DFT results

Compound & Space group & System & Method & Result & observed \\
\hline
Ba2ZrTiO6 & Fm-3m, No. 225 & temp. 600 K & r2SCAN & phonon thermal conductivity 3.2 W/(m·K); isotope-pure lattice thermal conductivity (LTC) 3.2 W/(m·K); phonon thermal conductivity for a grain size of 100 nm 2.9 W/(m·K); lattice contribution to the thermal diffusivity 1.1 mm²/s; CV 2.86 MJ/(m³ K); anharmonic phonon linewidth as a percentage of phonon frequency (weighted by heat capacity) 7.5 & - \\
Sr3(BO3)As & P63/mmc, No. 194 & temp. 600 K & r2SCAN & phonon thermal conductivity 1.5 W/(m·K); isotope-pure lattice thermal conductivity (LTC) 1.5 W/(m·K); phonon thermal conductivity for a grain size of 100 nm 1.3 W/(m·K); lattice contribution to the thermal diffusivity 0.76 mm²/s; CV 1.92 MJ/(m³ K); anharmonic phonon linewidth as a percentage of phonon frequency (weighted by heat capacity) 5.0 & - \\
BaNdCuO2(BO3) & P4bm & at 300 K & r2SCAN & κph ∥ a 4.2 W/(m·K); κph ∥ b 4.2 W/(m·K); c-axis phonon thermal conductivity kph 1.8 W/(m·K) & - \\
Rb2Nb3Cl9 & C2/m, No. 12 & temp. 600 K & r²SCAN+rVV10 & κph ∥ a 0.38 W/(m·K); κph ∥ b 0.27 W/(m·K); c-axis phonon thermal conductivity kph 0.34 W/(m·K) & - \\
InAlP2 & P-4m2, No. 115 & temp. 600 K & r2SCAN & κph ∥ a 18 W/(m·K); κph ∥ b 18 W/(m·K); c-axis phonon thermal conductivity kph 12 W/(m·K) & - \\
Gd3GaO6 & Cmc21, No. 36 & temp. 300 K & r2SCAN & κph ∥ a 4.9 W/(m·K); κph ∥ b 4.0 W/(m·K); c-axis phonon thermal conductivity kph 6.2 W/(m·K) & thermal conductivity 3.2 W/(m K) (polycrystal, 98% dense, 295 K, laser flash) \\
Ba2V(BO3)2 & C2/m, No. 12 & temp. 600 K & r²SCAN+U & phonon thermal conductivity 1.5 W/(m·K); isotope-pure lattice thermal conductivity (LTC) 1.5 W/(m·K); phonon thermal conductivity for a grain size of 100 nm 1.4 W/(m·K); lattice contribution to the thermal diffusivity 0.53 mm²/s; CV 2.84 MJ/(m³ K); anharmonic phonon linewidth as a percentage of phonon frequency (weighted by heat capacity) 5.9 & - \\
Hg2GeO4 & Fddd, No. 70 & temp. 600 K & r²SCAN+rVV10 & phonon thermal conductivity 1.6 W/(m·K); isotope-pure lattice thermal conductivity (LTC) 1.6 W/(m·K); phonon thermal conductivity for a grain size of 100 nm 1.4 W/(m·K); lattice contribution to the thermal diffusivity 0.58 mm²/s; CV 2.70 MJ/(m³ K); anharmonic phonon linewidth as a percentage of phonon frequency (weighted by heat capacity) 7.8 & - \\
CuFeF6 & R-3, No. 148 & temp. 600 K & r²SCAN+U & κph ∥ a 4.0 W/(m·K); κph ∥ b 4.0 W/(m·K); c-axis phonon thermal conductivity kph 5.9 W/(m·K) & - \\
ZnCo2F6 & P-31m, No. 162 & temp. 300 K & r²SCAN+U & κph ∥ a 6.3 W/(m·K); κph ∥ b 6.3 W/(m·K); c-axis phonon thermal conductivity kph 5.9 W/(m·K) & - \\
BaCaPb & Pnma & at 300 K & r2SCAN & phonon thermal conductivity 1.7 W/(m·K); isotope-pure lattice thermal conductivity (LTC) 1.7 W/(m·K); phonon thermal conductivity for a grain size of 100 nm 1.3 W/(m·K); lattice contribution to the thermal diffusivity 1.7 mm²/s; CV 1.04 MJ/(m³ K); anharmonic phonon linewidth as a percentage of phonon frequency (weighted by heat capacity) 1.1 & - \\
Y4AgBiS8 & R3m, No. 160 & temp. 300 K & r²SCAN+rVV10 & κph ∥ a 1.7 W/(m·K); κph ∥ b 1.7 W/(m·K); c-axis phonon thermal conductivity kph 1.7 W/(m·K) & - \\
Sr5CaO6 & C2/m & at 300 K & r2SCAN & phonon thermal conductivity 6.6 W/(m·K); isotope-pure lattice thermal conductivity (LTC) 6.6 W/(m·K); phonon thermal conductivity for a grain size of 100 nm 3.7 W/(m·K); lattice contribution to the thermal diffusivity 3.0 mm²/s; CV 2.22 MJ/(m³ K); anharmonic phonon linewidth as a percentage of phonon frequency (weighted by heat capacity) 3.0 & - \\
TlErP2Se6 & P21, No. 4 & temp. 600 K & r²SCAN+rVV10 & phonon thermal conductivity 0.41 W/(m·K); isotope-pure lattice thermal conductivity (LTC) 0.41 W/(m·K); phonon thermal conductivity for a grain size of 100 nm 0.36 W/(m·K); lattice contribution to the thermal diffusivity 0.26 mm²/s; CV 1.58 MJ/(m³ K); anharmonic phonon linewidth as a percentage of phonon frequency (weighted by heat capacity) 5.2 & - \\
Tm2S3 & R-3c, No. 167 & temp. 300 K & r2SCAN & κph ∥ a 5.7 W/(m·K); κph ∥ b 5.7 W/(m·K); c-axis phonon thermal conductivity kph 7.3 W/(m·K) & - \\
BaMgVF6 & P-31c, No. 163 & temp. 300 K & r²SCAN+U & phonon thermal conductivity 2.0 W/(m·K); isotope-pure lattice thermal conductivity (LTC) 2.0 W/(m·K); phonon thermal conductivity for a grain size of 100 nm 1.7 W/(m·K); lattice contribution to the thermal diffusivity 0.86 mm²/s; CV 2.28 MJ/(m³ K); anharmonic phonon linewidth as a percentage of phonon frequency (weighted by heat capacity) 4.0 & - \\